Computed values

As measured, CrC6O6 (Pnma) has a volume of 15.90 Å³/atom (diffraction). With BEEF-vdW, we obtain for chromium carbonyl [Pnma] a volume of 16.3 Å³/atom.
With vdW-DF3-opt2, we obtain for Nb2C [Pnma] a lattice constant a of 10.929 Å, a lattice constant b of 3.085 Å and a lattice constant c of 4.962 Å.
Calculations on hardystonite (Ca2ZnSi2O7) with HSE06 yield a calculated least direct gap of 6.26 eV.
When Tm (P63/mmc) is measured, the ordered moment is 7 μB (hexagonal, for Tm, neutron diffraction). With PBE+D3, we obtain for hcp thulium (remark: 4f moments left out) a spin moment of Tm of 0.00 μB.